crystal & space group & case & theory & remark & volume per atom [A^3/atom] & measured \\
\hline
CrCsH$_{6}$MgRb & P3m1 & (0001)-layered antiferromagnetic order & r2SCAN & - & 17 & - \\
CoFe$_{4}$Ti & F$\bar{4}$3m & - & vdW-DF2 & doubtful & 13 & - \\
CaO$_{5}$Te$_{2}$ & C2/c & - & MS1 & - & 17 & CaO5Te2 (P21/c): volume = 16.87 Å³/atom (293 K, diffraction) \\
Al$_{3}$As$_{3}$InP & Pmm2 & - & PBEsol+D3(BJ) & - & 23 & - \\
AuCoGa$_{2}$La & P4/nmm & - & MACE-MPA-0 (machine-learned potential) & - & 20 & - \\
AsGeSe & Pnna & +1.5% (001) biaxial strain & r2SCAN+D3(BJ) & - & 26 & unstrained AsGeSe (Pnna): volume = 24.94 Å³/atom (diffraction) \\
Au$_{2}$GaNi$_{3}$ & Cmmm & - & PET-OMat-S (machine-learned potential) & - & 14 & - \\
CCl$_{6}$In$_{4}$O & R3m & at 1 gigapascals & r2SCAN+D3(BJ)-ATM & - & 27 & - \\
In3AlAs4 & Pm & P1 order with 42% unlike pairs & LDA & - & 26 & - \\
Ba$_{2}$PbRuS$_{6}$ & P4/mmm & - & MACE-MPA-0 (machine-learned potential) & - & 26 & - \\
Nb2W7 & P-3m1 & - & r2SCAN & - & 16 & - \\
Cu2Te2Se & C2/m & - & PBEsol & - & 21 & - \\